DFT results

Experimentally, PtS (P42/mmc) has a volume of 18.36 Å³/atom (diffraction). Calculations on PtS (platinum(II) sulfide) (P42/m, no. 84) with SevenNet-l3i5 (machine-learned potential) yield an average volume per atom of 17.5 Å³ per atom.

Calculations on Ag1 Al2 I1 O3 (Cm, no. 8) with r²SCAN yield a lowest optical phonon frequency at Γ (imaginary shown as negative) of 39.34 cm^-1.

With Stillinger-Weber (force field), we obtain for Cd5 Hg1 Se4 Te2 (P3m1, no. 156) (remark: without LO-TO splitting) a highest Γ-point phonon frequency of 247 cm^-1.

Calculations on ordered Sn0.375Ge0.625 (P-43m, no. 215) with MS1 yield a calculated energy band gap of 0.00 eV.

With r2SCAN+SOC, we obtain for ordered Sn0.5Ge0.5 (P63mc, no. 186) a DOS within ~0.2 eV of E_F of 0.017 states/eV per atom.

With optB88-vdW, we obtain for Mg1 Nb2 Rh3 (P4/mmm, no. 123) a DOS within ~0.2 eV of E_F of 0.920 states/eV per atom.

Calculations on Co4 Sc1 Zn1 (F-43m, no. 216) with PET-OMat-S (machine-learned potential) yield a formation enthalpy of -0.20 eV atom⁻¹.

With PBEsol, we obtain for Ga1 La2 Si1 (Pmc21, no. 26) a DOS within ~0.2 eV of E_F of 0.959 states/eV per atom, an arithmetic mean of the Voigt and Reuss shear moduli of 31.79 GPa, a VRH-averaged elastic modulus E of 81.76 GPa, a Poisson's ratio (Hill) of 0.286, a longitudinal wave velocity of the polycrystalline aggregate of 4.179 km/s and a polycrystalline transverse sound velocity of 2.288 km/s.